Calculated properties

formula  symmetry  system  experimental value  theory  result
double perovskite Br₆Cs₂CuIn  -  P = 1.5 GPa  -  DFT (PBEsol)  unit cell dimension a 10.52 Å; crystallographic density D_x 5.263 g/cm³; mean distance to the closest neighbouring atom 2.810 Å; ⟨d⟩ from the Cu site to its 6 NNs 2.566 Å
rhombohedral AlGa₂LuS₆  R3, no. 146  -  -  DFT (PBEsol)  unit cell dimension a 6.256 Å; c-axis length 16.94 Å; crystallographic density D_x 4.631 g/cm³; mean distance to the closest neighbouring atom 2.390 Å; minimum first-shell distance around Lu 2.601 Å; longest Lu–X distance (X = first-shell neighbor) 2.663 Å
trigonal ordered Ge₀.₅Si₀.₅O₂  P3̄m1, no. 164  -  -  DFT (PBE)  unit cell dimension a 5.438 Å; c-axis length 8.989 Å; crystallographic density D_x 2.376 g/cm³; mean distance to the closest neighbouring atom 1.660 Å; minimum first-shell distance around Si 1.618 Å; longest Si–X distance (X = first-shell neighbor) 1.645 Å
TiNbO4  Cmmm  -  -  DFT (PBEsol)  unit cell dimension a 6.621 Å; lattice constant b 6.755 Å; c-axis length 2.956 Å; crystallographic density D_x 5.144 g/cm³; mean distance to the closest neighbouring atom 1.982 Å; minimum first-shell distance around Ti 1.970 Å
Al2GaBAs4  P-42m  -  -  DFT (PBEsol)  unit cell dimension a 5.444 Å; c-axis length 5.484 Å; crystallographic density D_x 4.436 g/cm³; mean distance to the closest neighbouring atom 2.259 Å; minimum first-shell distance around B 2.149 Å; longest B–X distance (X = first-shell neighbor) 2.149 Å
tetragonal K₂NbO₆Sb  P4/mmm, no. 123  biaxially strained by -0.8% in the (001) plane  -  DFT (PBEsol)  unit cell dimension a 3.955 Å; c-axis length 7.961 Å; crystallographic density D_x 5.186 g/cm³; mean distance to the closest neighbouring atom 2.143 Å; minimum first-shell distance around O 1.977 Å; longest O–X distance (X = first-shell neighbor) 1.996 Å
rhombohedral ordered Ga₁.₅Al₀.₅O₃  R3, no. 146  biaxially strained by +3% in the (0001) plane  -  DFT (PBE)  unit cell dimension a 5.151 Å; c-axis length 13.26 Å; crystallographic density D_x 5.432 g/cm³; mean distance to the closest neighbouring atom 1.962 Å; minimum first-shell distance around Al 1.933 Å; longest Al–X distance (X = first-shell neighbor) 2.011 Å
tetragonal BaMn₂O₆Sr₂  I4/mmm, no. 139  -  -  PBE+U  unit cell dimension a 3.922 Å; c-axis length 21.20 Å
Au2Cu2In3Sn  Pmm2  -  -  DFT (PBE)  unit cell dimension a 3.717 Å; lattice constant b 4.214 Å; c-axis length 10.37 Å; crystallographic density D_x 10.06 g/cm³; mean distance to the closest neighbouring atom 2.745 Å; minimum first-shell distance around Cu 2.572 Å
monoclinic C₆Hf₅Nb  C2/m, no. 12  biaxially strained by -1.2% in the (001) plane  -  DFT (r2SCAN)  unit cell dimension a 5.570 Å; lattice constant b 9.651 Å; c-axis length 5.662 Å; crystallographic density D_x 12.21 g/cm³; mean distance to the closest neighbouring atom 2.273 Å; minimum first-shell distance around Hf 2.288 Å
monoclinic La₂LiO₆Ru  P2₁/c, no. 14  -  a = 5.553, b = 5.601 Å (295 K, powder X-ray diffraction, on the paper's own axes)  DFT (PBE)  unit cell dimension a 5.563 Å; lattice constant b 5.781 Å; c-axis length 9.625 Å; crystallographic density D_x 6.323 g/cm³; mean distance to the closest neighbouring atom 2.073 Å; angle β between the conventional lattice vectors a and c 125.2 °
trigonal ordered Hg₀.₅Zn₀.₅O  P3m1, no. 156  -  -  DFT (PBEsol)  unit cell dimension a 3.325 Å; c-axis length 17.71 Å; crystallographic density D_x 8.754 g/cm³; mean distance to the closest neighbouring atom 2.019 Å